Simulation summary

| compound | space group | case | functional | remark | result | experiment |
|---|---|---|---|---|---|---|
| Al6PAs5 | P3m1, no. 156 | Al-site In (site 5 of 6), 1 in 18 | HSE06@PBE | - | calculated largest Eg near the Fermi energy 1.974 eV; calculated E_gap (HOMO-LUMO) 1.974 eV | - |
| Al3NO3 | R-3m, no. 166 | - | DFT (PBEsol) | - | calculated largest Eg near the Fermi energy 4.114 eV; calculated E_gap (HOMO-LUMO) 4.114 eV | - |
| magnesium zinc oxide (MgZn3O4) | Pm-3m, no. 221 | - | DFT (PBE) | - | calculated largest Eg near the Fermi energy 1.067 eV; calculated E_gap (HOMO-LUMO) 1.067 eV | MgZn3O4 (alloy, P63mc): band gap = 3.83 eV (film, optical absorption) |
| hafnium zirconium titanium oxide (HfZrTi2O8) | P2, no. 3 | - | HSE06 hybrid DFT | - | calculated largest Eg near the Fermi energy 4.247 eV; calculated E_gap (HOMO-LUMO) 4.247 eV | - |
| barium strontium titanium oxide (Ba2SrTi3O9) | Pm, no. 6 | neutral O monovacancy (site 1 of 9), 30-atom cell | HSE06 hybrid DFT | doubtful: the moment doesn't fit the electron count, so bands are partly filled on this k-mesh | calculated largest Eg near the Fermi energy 2.081 eV; calculated E_gap (HOMO-LUMO) 0.000 eV; total magnetization of the cell 1.5 μB; maximum site-projected spin moment 0.220 μB | - |
| 1T-SnS2 | - | under +1% of biaxial strain in the (0001) plane | rev-vdW-DF2 | - | calculated largest Eg near the Fermi energy 1.153 eV; calculated E_gap (HOMO-LUMO) 1.153 eV | unstrained SnS2 (berndtite, P-3m1): band gap = 2.1 eV |
| aluminum tin oxide (Al4SnO8) | C2/m, no. 12 | neutral Al monovacancy (4-fold site), 39-atom cell | DFT (PBEsol) | - | calculated largest Eg near the Fermi energy 2.976 eV; calculated E_gap (HOMO-LUMO) 0.057 eV | - |
| gallium aluminum nitride (GaAlN2) | Cm, no. 8 | neutral Ga monovacancy (site 2 of 3), 36-atom cell | PBE0@PBE | - | calculated largest Eg near the Fermi energy 2.097 eV; calculated E_gap (HOMO-LUMO) 1.176 eV; total magnetization of the cell 3 μB; maximum site-projected spin moment 0.224 μB | - |
| alpha-NaCoO2 | - | - | r2SCAN meta-GGA | - | calculated largest Eg near the Fermi energy 1.720 eV; calculated E_gap (HOMO-LUMO) 1.720 eV | - |
| Si3Ge3N8 | R3, no. 146 | neutral interstitial H atom, 28-atom cell | r2SCAN meta-GGA | - | calculated largest Eg near the Fermi energy 3.498 eV; calculated E_gap (HOMO-LUMO) 0.000 eV | - |
| lutetium vanadium sulfide (LuVS4) | I4_1/amd, no. 141 | - | AM05 | - | calculated largest Eg near the Fermi energy 0.472 eV; calculated E_gap (HOMO-LUMO) 0.472 eV | - |
| Sn2GeSiO8 | Cmm2 | neutral O vacancy (site 4 of 4), 24-atom cell | WC | - | calculated largest Eg near the Fermi energy 1.308 eV; calculated E_gap (HOMO-LUMO) 1.308 eV | - |
| magnesium gallium aluminum oxide (MgGaAlO4) | Imma, no. 74 | neutral O monovacancy (next to 2 Al, 1 Ga and 1 Mg), 28-atom cell | PBE+D3 | - | calculated largest Eg near the Fermi energy 2.330 eV; calculated E_gap (HOMO-LUMO) 2.330 eV | - |
| Ge3SiO8 | Cmmm, no. 65 | O-site N (site 3 of 3), 1 in 16 | HSE06@PBE | - | calculated largest Eg near the Fermi energy 2.927 eV; calculated E_gap (HOMO-LUMO) 2.927 eV; total magnetization of the cell 1 μB; maximum site-projected spin moment 0.300 μB | - |
| Ge2Si3 | C2/m, no. 12 | Ge-site Bi (next to 4 Ge), 1 in 12 | PBE+rVV10L | - | calculated largest Eg near the Fermi energy 0.350 eV; calculated E_gap (HOMO-LUMO) 0.000 eV | - |
| SnSSe | P-3m1, no. 164 | under -0.8% of biaxial strain in the (0001) plane (on the ordered crystal's own axes) | HSE06 hybrid DFT | - | calculated largest Eg near the Fermi energy 1.505 eV; calculated E_gap (HOMO-LUMO) 1.505 eV | SnSSe (alloy, P-3m1): band gap = 1.59 eV (nanostructure, diffuse reflectance) |